First-principles data

Q: What does PBE give for wurtzite GaP in P63mc (+1.2% shear strain between [11-20] and [0001])?
A: The theoretical Eg^dir is 1.280 eV.
Experiment gives GaP (wurtzite, P63mc) a band gap of 2.13 eV (nanostructure, 4 K).

Task: estimate the HSE06 result for GaAlN2 in P3m1 (on the lattice of InAlN2).
Answer: theoretical Eg^dir 2.833 eV

Q: What does HSE06@PBE give for CaMgF2I2 in R-3m, rhombohedral?
A: The theoretical Eg^dir is 4.613 eV.

Q: What does HSE06 give for Ta2O5 in Cm, monoclinic (shear strain of +4.5% between the [100] and [010] directions)?
A: The theoretical Eg^dir is 4.632 eV.
Experiment gives unstrained Ta2O5 (Amm2) a band gap of 4.0 eV (powder, diffuse reflectance).

Q: What does PBEsol give for Cd2HgS3 in Imm2, orthorhombic (-2.25% (001) biaxial strain, out-of-plane dimension fixed)?
A: The theoretical Eg^dir is 0.502 eV.

Q: What does HSE06@PBE give for InAl2Sb3 in P3m1, trigonal ([0001] axis strained uniaxially by +0.5%)?
A: The theoretical Eg^dir is 1.334 eV.

Task: estimate the GW (G0W0 from PBE) result for Sr2CaMoO6 in Fm-3m, cubic (under 4.5 GPa pressure).
Answer: theoretical Eg^dir 3.589 eV
Experimentally, Sr2CaMoO6 (P21/c) at ambient pressure has an optical gap of 2.7 eV (at room temperature, from the onset of optical absorption).

Q: What does HSE06@PBE give for BaPbZr2O6 in I4mm, tetragonal ([100] axis strained uniaxially by +1%)?
A: The theoretical Eg^dir is 5.231 eV.

Task: estimate the PBEsol result for NaLaScNbO6 in C2/m, monoclinic (under uniaxial strain of +3% in the [100] direction, other dimensions fixed).
Answer: theoretical Eg^dir 3.036 eV

Task: estimate the r²SCAN result for TlSe-type KInS2 in I4/mcm, tetragonal (at the lattice parameters of TlInS2).
Answer: theoretical Eg^dir 2.770 eV

Task: estimate the PBE result for a sheet of Hf2SnS5Se.
Answer: theoretical Eg^dir 1.268 eV

Q: What does PBE+D4 give for Cd5ZnS3Se3 in P3m1, trigonal (-1% biaxial strain parallel to (0001))?
A: The theoretical Eg^dir is 0.587 eV.